compound; space group; case; functional; result; measured
Sb2Ga2P3Cl3; Pmm2; -; rSCAN; density of states within about 0.2 eV of the Fermi level 0.285 states/eV per atom; -
rock-salt LiBr; Fm-3m; -; PET-MAD-S 1.6 (machine-learned potential); volume 20.5 Å³/atom; volume = 20.81 Å³/atom (diffraction)
MgCd2HgTe4; No. 8; +2.4% [001] uniaxial strain; WC; calculated band gap 0.68 eV; -
HfSi3O8; No. 10; -; revPBE; mean electron mass 0.71 m_e; -
zirconium disulfide; -; sheet; HSE06@PBE; electron affinity 4.81 eV; -
ZrMo3N4; No. 187; P3m1 chemical order, 6% hetero-pairs; PET-MAD-S 1.6 (machine-learned potential); bulk modulus 289 GPa; -
CsGeI2Br; No. 47; +2% strain along [100], no Poisson relaxation; PBE0; calculated smallest direct gap 3.243 eV; -
Pb3C2Ge; P63mc; -; DFT-PBEsol; "density 8.871 g/cm³; mean distance to the nearest neighbour 2.361 Å; lattice constant a 3.894 Å; lattice constant c 20.48 Å; mean distance from the Pb site to its first shell of neighbours 2.341 Å"; -
PbSi5Ge6; No. 156; +3% [0001] uniaxial strain; DFT (LDA); density of states within about 0.4 eV of the Fermi level 0.153 states/eV per atom; -
lonsdaleite silicon; -; +1% [1-100] uniaxial strain; GLLB-SC; calculated smallest direct gap 1.394 eV; unstrained Si (Fd-3m): smallest direct gap = 3.37 eV (298 K)
AlAsS4; No. 65; -; DFT-PBEsol; "density 3.356 g/cm³; mean distance to the nearest neighbour 2.376 Å; lattice constant a 7.823 Å; lattice constant b 7.962 Å; lattice constant c 3.656 Å; mean distance from the As site to its 6 nearest neighbours 2.418 Å"; -
AuCdSb; F-43m; -; r2SCAN+D3(BJ); calculated band gap 0.00 eV; -
RbNb2O5; No. 65; biaxially strained by -2.25% in the (001) plane, cell otherwise fixed; PET-MAD-S 1.6 (machine-learned potential); "energy relative to the unstrained cell 17.10 meV/atom; mean in-plane stress, positive in tension -10.05 GPa"; -
TiSi; Cmmm; -; DFT (LDA); density of states within about 0.2 eV of the Fermi level 0.548 states/eV per atom; -
Ti3NiSi8; No. 221; -; vdW-DF-C09; energy of formation -0.14 eV/atom; -
iron selenide; No. 67; +2.4% biaxial strain parallel to (001); DFT (LDA); net moment 0.00 μB/atom; -